compound	space group	case	method	remark	result	experiment
Ta2NbMoCo8	#156	under uniaxial strain of -0.8% in the [0001] direction	PBEsol	-	DOS within ~0.4 eV of E_F 1.488 states/eV per atom; spin polarization near the Fermi level -10.38 %; largest on-site spin moment 1.053 μ_B	-
Bi2O2Te	#139	-	PBEsol	-	volume 19.9 Å³ per atom	-
GeInSbTe4	-	free-standing 2D crystal, constrained to the GeBiSbTe4 lattice	PBE	doubtful	electron affinity χ 4.86 eV	-
LaPb2TaO6	#12	-	r²SCAN	-	E_form -2.56 eV/atom	-
ordered Sc0.8Al0.2N	#166	under uniaxial strain of +2.4% in the [0001] direction	PET-MAD-S 1.6 (machine-learned potential)	-	E(ε) − E(0) 8.268 meV/atom; uniaxial stress (tension positive) 10.34 GPa	-
Fe2PtNi	Pmmm	-	RPBE	-	volume 13.1 Å³ per atom	-
α-Si3N4	-	under biaxial strain of +1.6% in the (10-10) plane	GFN1-xTB (tight binding)	-	volume 11.7 Å³ per atom	unstrained Si3N4 (P31c): volume = 10.49 Å³/atom (diffraction)
NbSiAs	#129	-	PET-OMat-S (machine-learned potential)	-	C44 83.94 GPa; Poisson's ratio (Voigt–Reuss–Hill average) 0.244; polycrystalline longitudinal sound velocity 6.510 km s⁻¹; shear sound speed (polycrystalline) 3.789 km s⁻¹; Debye temperature from elastic constants 492.3 K	-
ordered AlAs0.25P0.25Sb0.5	#6	at p = 1.5 GPa	PBE	without LO-TO splitting	top zone-centre optical mode 405 1/cm	-
α-Zn3P2	P42/nmc	-1% biaxial strain in the (001) plane	PBEsol	-	volume 17.7 Å³ per atom	unstrained Zn3P2 (P42/nmc): volume = 18.59 Å³/atom (diffraction)
MnBi2Te4	#166	-	vdW-DF2	-	net spin moment 0.71 μ_B/atom	-
Ca3TaO4	#221	-	r²SCAN	-	E_form -2.55 eV/atom	-
ordered Zr0.5Ti0.5Si	#65	-	MACE-MPA-0 (machine-learned potential)	-	E_form -0.54 eV/atom	-
RbNbS3	Amm2	-	PBEsol	without LO-TO splitting	top zone-centre optical mode 411 1/cm	-
CuP2	#14	-	PBE	-	calculated minimum direct band gap 0.860 eV	-
ordered ZnSn0.25Ge0.25Si0.5N2	#1	(001) in-plane biaxial strain of -3%, no out-of-plane cell relaxation	LDA	-	calculated minimum direct band gap 2.560 eV	-
MgCd2SeTe2	#8	-	r2SCAN+D4	-	CBM effective mass 0.14 m0	-
Tl2InBiF6	Fm-3m	-	PET-OMat-S (machine-learned potential)	without LO-TO splitting	top zone-centre optical mode 426 1/cm	-
PbO	-	free-standing 2D crystal, uniaxial strain of +1.5% in the sheet plane, transverse to the shortest primitive vector	PBE	-	electron affinity χ 2.01 eV	-
TaNb3Co8	R3m	+1.6% uniaxial strain along [0001]	SevenNet-l3i5 (machine-learned potential)	-	E(ε) − E(0) 2.144 meV/atom; uniaxial stress (tension positive) 3.356 GPa	-
Cd4HgS5	Imm2	+3% biaxial strain in the (001) plane	LDA	-	volume 24.8 Å³ per atom	-
Bi6TeSe5	P3m1	+2% biaxial strain in the (0001) plane	PET-OMat-S+D3(BJ) (machine-learned potential)	-	volume 30.3 Å³ per atom	-
AlB5N4P2	P3m1	-	GFN1-xTB (tight binding)	-	DOS within ~0.4 eV of E_F 0.223 states/eV per atom	-
ordered ScGa0.5Al0.5O3	#146	under biaxial strain of +3% in the (0001) plane	MS2	doubtful	CBM effective mass 0.50 m0	-